Simulation summary

Formula & Space group & Case & experimental value & Method & Remark & Result \\
\hline
ordered W0.25Mo0.75Si2 & C222, orthorhombic & - & - & DFT-r2SCAN & - & mean atomic volume 13.3 Å³/atom \\
Mo2NH & Imma & - & - & DFT-r2SCAN & - & magnetic moment per atom 0.00 μB/atom \\
brannerite-type cadmium metavanadate & - & - & volume 12.01 Å³/atom (diffraction) & r²SCAN+rVV10 & - & mean atomic volume 11.7 Å³/atom \\
Ti2VH6 & I4/mmm & - & - & DFT-r2SCAN & - & magnetic moment per atom 0.19 μB/atom \\
TiGdNaGeO6 & Pc, monoclinic & - & - & r²SCAN+U & the magnetic order is undecided & magnetic moment per atom 0.70 μB/atom \\
Lu2PbCaO5 & Cmcm, orthorhombic & - & - & DFT-PBEsol & - & magnetic moment per atom 0.00 μB/atom \\
IrFe2MnO8 & C2/m, monoclinic & - & - & DFT-r2SCAN & - & enthalpy of formation -1.43 eV per atom \\
Ti3NiN4 & Pm-3m, cubic & - & - & DFT-r2SCAN & - & magnetic moment per atom 0.00 μB/atom \\
Zn2NCl & Pna21 & - & - & DFT-PBE & - & magnetic moment per atom 0.00 μB/atom \\
BaGeS3 & P2_1/c, monoclinic & - & - & r²SCAN+rVV10 & - & magnetic moment per atom 0.00 μB/atom \\
NaScMnH7 & P1 & - & - & DFT-PBE & - & mean atomic volume 8.2 Å³/atom \\
Pb2Na2CsCl7 & I4/mmm, tetragonal & - & - & DFT-HSE06 & - & computed band gap 3.05 eV \\
Fe2Li3O5 & C2/m, monoclinic & - & - & DFT-r2SCAN & - & enthalpy of formation -1.87 eV per atom \\
MnRbF4 & P2_1/c, monoclinic & - & MnRbF4 (phase not stated): ordered moment 2.97 μB (for Mn, 1.5 K, neutron powder diffraction) & r²SCAN+U & the magnetic order is undecided & largest site-resolved magnetic moment 3.29 Bohr magnetons; net magnetization 0.50 T; min(E_non-FM) − EFM 0.0 meV per magnetic atom \\
NiCa2 & R-3m, rhombohedral & - & - & DFT-PBE & - & mean atomic volume 29.9 Å³/atom \\
AlBO3 & I-4m2 & - & - & DFT-PBE & - & density ρ 3.78 g/cm3; decomposition energy ΔEd (compound minus competing phases) 225 meV per atom; E_coh 6.30 eV per atom \\
vanadium tetrafluoride (VF4) & P2_1/c, monoclinic & element: Li & - & r²SCAN+U & - & mean binding energy of lithium atoms occupying interstitial voids 4.32 eV per atom; average lithium insertion voltage 4.32 V; volume expansion upon Li insertion 2.0 %; inserted Li per f.u. 1; E_hull of the Li-filled phase (that phase excluded from the hull) -8 meV per atom \\
ZrTiAs & I4/mmm & - & - & DFT-PBE & - & density ρ 6.65 g/cm3; E_coh 5.81 eV per atom; density of states at the Fermi energy 0.51 per eV per atom \\
CoTlBr3 & R-3c, rhombohedral & transition: Néel & - & r²SCAN linear response, mean field & - & T_N^MFA (linear response) 396 K \\
Zr2MoO4(PO4)2 & Pbcn & - & - & r²SCAN+U & - & magnetic moment per atom 0.00 μB/atom \\
ZnSr2N2 & I4/mmm, tetragonal & - & - & DFT-PBE & - & density ρ 4.62 g/cm3; decomposition energy ΔEd (compound minus competing phases) -122 meV per atom; E_coh 3.54 eV per atom \\
Rb2TlInH4 & Amm2 & - & - & DFT-HSE06 & - & computed lowest direct bandgap 1.04 eV; computed SOC-corrected band gap 1.06 eV; density ρ 4.20 g/cm3; decomposition energy ΔEd (compound minus competing phases) 27 meV per atom \\
Cu8Na2Se5 & P3m1, trigonal & - & - & DFT-HSE06 & - & enthalpy of formation -0.42 eV per atom \\
GaLi5S4 & P2_1/m, monoclinic & - & - & DFT-PBE & - & computed lowest direct bandgap 3.00 eV \\